Calculated properties

r2SCAN+rVV10 run on MgTe(11-20) (P63mc)/Si(100) (Fd-3m) interface finished: W_sep = 1.27 J/m², d_min (film–substrate) = 2.58 Å, interface dipole potential = -0.571 eV
r2SCAN+rVV10 run on Mo3B2(110) (P4/mbm)/Si2N2O(010) (Cmc21) interface (remark: this method failed a lab check: work of separation) finished: W_sep = 3.07 J/m²
an optimally tuned hybrid (PBE-based) run on Ba5Nb4O15 in P-3m1, No. 164 finished: tuned short-range exact-exchange mixing parameter = 23.2 %, spread of the Wannier function used for tuning = 1.45 Å²
r2SCAN+rVV10 run on Fe(110) (Im-3m)/FeCo(110) (Pm-3m) interface finished: W_sep = 6.00 J/m², d_min (film–substrate) = 2.45 Å, ΔΦ (Fe relative to FeCo) = 0.0506 eV
r2SCAN run on NaCl-type LaTe finished: cell volume per atom = 34 Å^3/atom [measured: volume 32.91 Å³/atom (diffraction)]
r2SCAN+rVV10 with HSE06 band edges run on BaO2(110) (I4/mmm) deposited on Zn3Mo2O9(001) (P21/m) finished: VBO (BaO2 relative to Zn3Mo2O9) = 1.59 eV, CBO (BaO2 relative to Zn3Mo2O9) = 1.04 eV
revTPSS run on full-Heusler Fe2MnGe finished: formation energy per atom = -0.2 eV/atom
r2SCAN+rVV10 with HSE06 band edges run on Sb2Se3(100) (Pnma) deposited on ZnSe(110) (F-43m) finished: VBO (Sb2Se3 relative to ZnSe) = -0.115 eV, CBO (Sb2Se3 relative to ZnSe) = -1.12 eV
r2SCAN+rVV10 with HSE06 band edges run on HfSe3(001) (P21/m) deposited on CuInS2(110) (I-42d) finished: VBO (HfSe3 relative to CuInS2) = -0.221 eV, CBO (HfSe3 relative to CuInS2) = -0.583 eV
r2SCAN+rVV10 run on Fm-3m LaSe(100) on Cmce LaOS(201), fit 3 finished: d_min (film–substrate) = 2.19 Å, interface dipole potential = -0.345 eV
r2SCAN+rVV10 run on P63/mmc Zr(10-10) on P63/mmc Ti2AlN(10-10) finished: W_sep = 2.79 J/m², d_min (film–substrate) = 2.25 Å, ΔΦ (Zr relative to Ti2AlN) = -0.269 eV
r2SCAN run on HfMnFe4 in F-43m, No. 216 finished: magnetic moment per atom = 1.9 μB/atom
r2SCAN+rVV10 run on ScNi2(100) (Fd-3m)/V5Si3(100) (I4/mcm) interface finished: W_sep = 4.59 J/m², d_min (film–substrate) = 2.25 Å, ΔΦ (ScNi2 relative to V5Si3) = -1.07 eV
r2SCAN+rVV10 run on C2/m Ni3Sn4(20-1) on Pnma SnS(100) (remark: this method failed a lab check: work of separation) finished: W_sep = 0.843 J/m²
r2SCAN+rVV10 with HSE06 band edges run on Ibam SiS2(110) on Pm-3m SrTiO3(100), fit 2 finished: VBO (SiS2 relative to SrTiO3) = -0.728 eV, CBO (SiS2 relative to SrTiO3) = -0.188 eV
r2SCAN+rVV10 run on Cu(110) (Fm-3m)/Ba2BiSbO6(10-14) (R-3) interface finished: d_min (film–substrate) = 1.95 Å, interface dipole potential = 0.560 eV
r2SCAN with HSE06 band edges run on K/AlGaAs2(001) contact (remark: this method failed a lab check: a barrier's change between two contacts on one III–V crystal; this method failed a lab check: a barrier's change between two nitrides or other such compounds on Si or Ge) finished: electron Schottky barrier = 1.30 eV, hole Schottky barrier = 0.435 eV
r2SCAN+rVV10 with HSE06 band edges run on monolayer MoSSe (Se side down) on a NbS2 electrode (remark: this method failed a lab check: a barrier's change between two contacts, against spectra) finished: electron Schottky barrier = 1.80 eV, hole Schottky barrier = 0.143 eV
r2SCAN+rVV10 with HSE06 band edges run on SrO(100) (Fm-3m) deposited on La2O3(01-11) (P-3m1) finished: VBO (SrO relative to La2O3) = 0.280 eV, CBO (SrO relative to La2O3) = -0.219 eV
r2SCAN+rVV10 with HSE06 band edges run on P2/c ScNbO4(110) on F-43m GaSb(110) finished: VBO (ScNbO4 relative to GaSb) = -4.29 eV, CBO (ScNbO4 relative to GaSb) = 0.235 eV
r2SCAN+rVV10 with HSE06 band edges run on P6/mmm ScB2(11-20) on Pa-3 FeS2(100) (remark: this method failed a lab check: a barrier's change between two metals on one substrate) finished: electron Schottky barrier = 0.313 eV, hole Schottky barrier = 1.93 eV
HSE06 with r2SCAN's spin-orbit shift run on vertical ZrS3/MgAl2S4 heterostructure of monolayers finished: computed energy gap of MgAl2S4 = 3.02 eV, computed energy gap of ZrS3 = 2.01 eV
r2SCAN+rVV10 with HSE06 band edges run on Pm-3m K3OI(100) on Fm-3m CaS(100) finished: VBO (K3OI relative to CaS) = 0.0508 eV, CBO (K3OI relative to CaS) = -0.990 eV
r2SCAN+rVV10 with HSE06 band edges run on SnO2(100) (P42/mnm) deposited on TlBiS2(10-11) (R-3m) finished: VBO (SnO2 relative to TlBiS2) = -2.98 eV, CBO (SnO2 relative to TlBiS2) = -0.526 eV
r2SCAN+rVV10 with HSE06 band edges run on NdOCl(001) (P4/nmm) deposited on MgTa2O6(100) (P42/mnm) (remark: 4f levels left out) finished: VBO (NdOCl relative to MgTa2O6) = 0.497 eV, CBO (NdOCl relative to MgTa2O6) = 1.99 eV
r2SCAN+rVV10 run on 4H SiC(10-10) on Pmc21 AlGaN2(010) [wurtzite (10-10)] finished: W_sep = 2.58 J/m², d_min (film–substrate) = 1.59 Å, interface dipole potential = 0.701 eV
r2SCAN+rVV10 run on Ca(111) (Fm-3m)/InSe(0001) (P63/mmc) interface (remark: this method failed a lab check: work of separation) finished: W_sep = 1.92 J/m²
r2SCAN run on ScFeGe in P-62m finished: formation energy per atom = -0.6 eV/atom
r2SCAN+rVV10 run on Li(100) (Im-3m)/Cu(100) (Fm-3m) interface, fit 2 finished: W_sep = 2.04 J/m², d_min (film–substrate) = 2.47 Å, ΔΦ (Li relative to Cu) = -1.66 eV
DD-r2SCANH with spin-orbit coupling run on zircon-type HfSiO4 finished: computed band-gap energy = 8.6 eV [measured: HfSiO4 (amorphous): band gap 6.0 eV]
r2SCAN+rVV10 run on P-3m1 PtSe2(0001) on I4/mcm Fe2B(101) finished: W_sep = 1.37 J/m², d_min (film–substrate) = 2.36 Å, ΔΦ (PtSe2 relative to Fe2B) = 0.718 eV
r2SCAN run on WSi2/Si(110) contact finished: areal energy density of the interface = 1.68 J/m²